First-principles data

At the HSE06+D3(BJ) level, GeSiC2 [P-6m2, no. 187] shows a calculated minimum direct band gap of 2.431 eV.
According to PBEsol, CaPdO3 [C2/m, no. 12] has a calculated minimum direct band gap of 1.562 eV.
At the PBEsol+D3(BJ) level, rock-salt NaBr (at 1.5 GPa) shows a calculated minimum direct band gap of 4.577 eV. In experiments on NaBr (rock-salt, Fm-3m) at ambient pressure, the band gap is 7.5 eV (approximate).
According to CAM-B3LYP, Ga3Al2BAs6 [P3m1, no. 156] (+1.6% biaxial strain in the (0001) plane) has a calculated minimum direct band gap of 3.168 eV, an E(ε) − E(0) of 6.348 meV atom⁻¹ and a mean in-plane stress σ∥ (positive = tensile) of 2.902 GPa.
At the GLLB-SC level, Cu2HgSiSeS2Te [Cm] (-1.5% uniaxial strain along [100], other dimensions held) shows a calculated minimum direct band gap of 1.130 eV.
At the PBEsol0 level, GaAsSiTe [P3m1, no. 156] shows a calculated minimum direct band gap of 1.361 eV.
According to HISS, Cu2HgSnS4 [I-42m, no. 121] has a calculated minimum direct band gap of 1.367 eV. When it is measured, the band gap is 0.9 eV (powder, diffuse reflectance).
At the GAM level, Zn2Y2Cu2As3P [Cm, no. 8] (+2% biaxial strain in the (001) plane) (remark: doubtful: the gap is so narrow that the bands may be crossed or inverted) shows a calculated minimum direct band gap of 0.299 eV.
According to WC, Ca3Se2Te [P-3m1, no. 164] (at 2 GPa) has a calculated minimum direct band gap of 2.260 eV.
According to DD-PBE0, BaSrPCl [R3m, no. 160] has a calculated minimum direct band gap of 2.406 eV.
At the r²SCAN+D3(BJ) level, Ga6Se5S [P3m1] (+1.6% uniaxial strain along [1-100]) shows a calculated minimum direct band gap of 1.321 eV.
According to WC, Al2NP [Pmc21, no. 26] has a calculated minimum direct band gap of 0.669 eV.
At the HSE06 level, Cs2SiCl4Br2 [I4/mmm, no. 139] shows a calculated minimum direct band gap of 4.040 eV.
At the optB86b-vdW level, Ga3AlAs4 [P3m1] shows a calculated minimum direct band gap of 0.460 eV. As measured, Ga0.75Al0.25As (alloy, F-43m) has a band gap of 1.81 eV (film, 300 K, direct, reflectivity).
At the DD-RSH-CAM level, Au2SiSe3 [Cmc21] (on the lattice of Au2SiS3) shows a calculated minimum direct band gap of 2.510 eV.
At the DD-RSH-CAM level, K4H2ClBr [P2/m, no. 10] (+3% biaxial strain in the (001) plane) shows a calculated minimum direct band gap of 6.647 eV.
According to TPSS, LuVN2 [P63/mmc, no. 194] (remark: doubtful: the gap is so narrow that the bands may be crossed or inverted) has a calculated minimum direct band gap of 0.240 eV.
According to LDA, NaO2Cl [C2/c] (+0.5% uniaxial strain along [001]) has a calculated minimum direct band gap of 2.168 eV.
According to revTPSS, Cd2Be2S3Se [Amm2, no. 38] (at 7.5 GPa) has a calculated minimum direct band gap of 1.754 eV.
At the HSE06 level, Sn2GeSi7 [Imm2, no. 44] shows a calculated minimum direct band gap of 0.622 eV and a hole eff. mass (directional harmonic avg.) of 0.176 m_0.
According to DD-RSH-CAM+SOC, SbNTe [P21/c] (+3% biaxial strain in the (001) plane) has a calculated minimum direct band gap of 1.456 eV.
According to DD-r²SCANH, Ga4Al3PAs6 [R3m, no. 160] (+3% uniaxial strain along [0001]) has a calculated minimum direct band gap of 1.683 eV.
At the PBEsol+D3(BJ) level, CsRb2P [Fm-3m, no. 225] shows a calculated minimum direct band gap of 1.243 eV.
According to HSE06, Ga3BP4 [R3m, no. 160] (+2% uniaxial strain along [0001], other dimensions held) has a calculated minimum direct band gap of 1.616 eV.
At the PBE0 level, Al4BAs3Sb2 [R3m, no. 160] (at 0.5 GPa) shows a calculated minimum direct band gap of 0.505 eV.
According to HSE06, AlTaO4 [Cmmm, no. 65] has a calculated minimum direct band gap of 3.557 eV.
According to PBE0, GaAl2P3 [Imm2, no. 44] (at 8 GPa) has a calculated minimum direct band gap of 3.197 eV.
At the BEEF-vdW level, K2AgLiTeSe [I212121, no. 24] shows a calculated minimum direct band gap of 1.346 eV.
According to B3PW91, rock-salt BaTe [Fm-3m] (at 2 GPa) has a calculated minimum direct band gap of 2.848 eV.
At the SCAN+rVV10 level, AlSi3C3N [Pm] (on the lattice of GaSi3C3N) shows a calculated minimum direct band gap of 3.721 eV.
According to PBE0, NiAs-type MgSe [P63/mmc] has a calculated minimum direct band gap of 4.035 eV. In the lab, MgSe (zinc blende, F-43m) shows a band gap of 4.05 eV (300 K).
According to r²SCANh, CaSb2SnO6 [R3, no. 146] (+0.75% shear strain between [1-100] and [0001]) has a calculated minimum direct band gap of 4.306 eV.